Calculated properties

Cu6Cd5PtAl6S18 (Cm) by r2SCANh => computed bandgap energy 0.84 eV
Ag2Mn(CO3)2 (R-3) by r2SCAN+U+rVV10 => computed bandgap energy 1.56 eV
ZnTiTeO6 (P312) by DD-r2SCANH with spin-orbit coupling => computed bandgap energy 4.57 eV
LiBi4S7 (Cm) by r2SCAN+rVV10 => computed bandgap energy 0.00 eV
B3 SrS by r2SCANh => computed bandgap energy 4.02 eV [experiment: SrS (Fm-3m): band gap 4.1 eV]
NaMgSbO4 (Pbcn) by HSE06 => computed bandgap energy 4.53 eV
Rb2SiSb2 (Ibam) by r2SCAN+rVV10 => computed bandgap energy 0.80 eV
Bi4O4Se3 (Amm2) by r2SCAN+rVV10 => computed bandgap energy 0.92 eV
orthorhombic InVO4 by GW (G0W0 from r2SCAN) => computed bandgap energy 5.37 eV
NiHf3S6 (Pnma) by HSE06 => computed bandgap energy 1.29 eV
SnVO3(PO4) (P-1) by HSE06 => computed bandgap energy 4.94 eV
SrBS2 (C2/m) by HSE06 => computed bandgap energy 1.73 eV
MoSeI (F-43m) by HSE06 => computed bandgap energy 1.77 eV
BaPtTe2 (Cmcm) by HSE06 => computed bandgap energy 0.10 eV
KBeVO4 (I-4) by DD-r2SCANH => computed bandgap energy 6.92 eV
Lu2MgS4 (Fd-3m) by HSEsol => computed bandgap energy 2.76 eV
Cs5AsSe4 (P2_1) by HSE06+D3 => computed bandgap energy 2.41 eV
ZnTa2O6 (R3) by r2SCAN => computed bandgap energy 3.82 eV [experiment: ZnTa2O6 (Pbcn): band gap 4.36 eV]
TaVO5 (Pnma) by r2SCAN+rVV10 => computed bandgap energy 2.56 eV
AuReO4 (Cmcm) by HSE06 => computed bandgap energy 3.14 eV
BaAl2SiO6 (R32) by G0W0 with spin-orbit coupling => computed bandgap energy 7.45 eV
Zn3Rh2GeO8 (C2/m) by HSE06 => computed bandgap energy 2.79 eV
LiZn8InSe7S3 (P2/m) by HSE06 => computed bandgap energy 2.42 eV
Rb2TeO4 (C2/m) by HSE06 => computed bandgap energy 4.60 eV